DFT results

According to r2SCAN, KWO3 (Pm-3m, cubic) has a mass density of 7.45 g/cm^3, a ΔE vs. competing phases of -8 meV/atom, a cohesive energy of the solid of 5.80 eV/atom and a density of states at the Fermi level of 0.20 per eV per atom. At the r2SCAN level, NaTi5O3(0001) (P-3m1, trigonal) shows a surface formation energy of 0.58 J m-2. According to PBEsol, SrPtSn (P-62m, hexagonal) has a shear modulus of 36 GPa and an E-modulus of 95 GPa. According to r2SCAN, the (112) surface of KLa2InO5 (I4/mcm) has a surface formation energy of 0.90 J m-2. According to r²SCAN+rVV10, CsNi27Ge9Te18 (P-6m2, hexagonal) has a mass density of 6.17 g/cm^3, a ΔE vs. competing phases of 52 meV/atom, a cohesive energy of the solid of 4.15 eV/atom and a density of states at the Fermi level of 0.50 per eV per atom. According to HSE06 (on a learned potential's structures, which DFT didn't relax again where its forces were small, with any size correction from that potential's own relaxations, and in HSE06's lattice), CaMg7O8 (Fmmm, orthorhombic) (ion: H, by: interstitial, directions: 1) (remark: here with no correction for the supercell's size) has a HSE06 migration barrier of interstitial H along the lowest-energy path of 0.41 eV. At the r²SCAN+rVV10 level, In4GeTe4 (Pa-3) shows a mean surface energy of the equilibrium morphology of 0.51 J m-2, a Wulff area fraction of the main facet family of 31 %, a particle flatness (Wulff model) of 1, an elongation of the Wulff shape of 1, a Wulff shape sphericity Ψ of 0.97 and a formation energy of a 5-nanometer particle of -0.211 eV/atom. According to r2SCAN, TaV2C2(01-15) (R-3m, rhombohedral) has a work function Φ of 4.12 eV. At the r2SCAN level, AcCo2Si2 (I4/mmm, tetragonal) shows a formation energy per atom of -0.56 eV/atom. According to r2SCAN, the (120) surface of Mn5Pt6Sb5 (I-4) has a surface formation energy of 1.00 J m-2. According to r²SCAN+rVV10, a phosphorus substitutional on sulfur in LiAgSiS3 (Cc, monoclinic) has a RT width of the acceptor PL band of 0.35 eV and a Huang–Rhys parameter S of the defect center of 7.3. According to BEEF-vdW, Ca20Si8O33(CO3)3 (P1, triclinic) has a mass density of 2.84 g/cm^3. At the r2SCAN level, Co4Si (P-1, triclinic) shows a largest local moment of 1.76 Bohr magnetons, a spontaneous magnetization of 1.35 T, a magnitude of the spin polarization at the Fermi level of 56 % and an E(lowest non-FM order) − E(FM) of 46 meV per magnetic atom. At the r2SCAN level, AgCuCdSiSe4(001) (I-4, tetragonal) (remark: may be polar) shows a surface formation energy of 0.51 J m-2. According to r2SCAN, bismuthinite (bismuth sulfide) (Pnma, orthorhombic) has a mean surface energy of the equilibrium morphology of 0.23 J m-2, a Wulff area fraction of the main facet family of 39 %, a particle flatness (Wulff model) of 1.55, an elongation of the Wulff shape of 1.49, a Wulff shape sphericity Ψ of 0.83 and a formation energy of a 5-nanometer particle of -0.373 eV/atom. As measured, MgCuAl2 (Cmcm) has a volume of 16.55 Å³/atom (diffraction). According to r2SCAN, S phase (MgCuAl2) has a V/N of 16.2 Å3/atom. According to r2SCAN, Pd2Cu8Be9Pb (P4/nmm, tetragonal) has a magnetic moment of 0.00 μB/atom. According to r²SCAN+rVV10, against HSE06's band edges, interstitial hydrogen in Zn2SbI (I-42d, tetragonal) has a donor transition level below the conduction band minimum of 1.12 eV, an acceptor transition level relative to the valence band maximum of 0.95 eV, an energy separation between the deepest defect level and the nearest band edge of 0.95 eV and a H⁺ interstitial formation energy at the valence band edge of 0.70 eV. At the r²SCAN+U+rVV10 level, GeRuO3 (R-3, rhombohedral) (no spin) shows a formation energy per atom of -1.18 eV/atom. At the rev-vdW-DF2 level, TlGa5O8F2 (C2/m) shows a mass density of 6.42 g/cm^3 and a ΔE vs. competing phases of 73 meV/atom. At the G₀W₀@r²SCAN (with r²SCAN's spin-orbit coupling added) level, Cd2BeO3 (Cmcm, orthorhombic) shows a calculated spin-orbit-corrected G0W0 minimum direct gap of 2.08 eV and a calculated E_g,dir − E_g (G0W0+SOC) of 0.07 eV. According to r2SCAN, Y15Ga3TeS11(11-3) (P1, triclinic) has a surface formation energy of 0.71 J m-2. According to r²SCAN+rVV10, Cs2La2S3(0001) (P-3m1, trigonal) has a surface formation energy of 0.19 J m-2. At the HSE06 level, NiMnF8 (P-421m) shows a calculated E_g (direct) of 3.13 eV.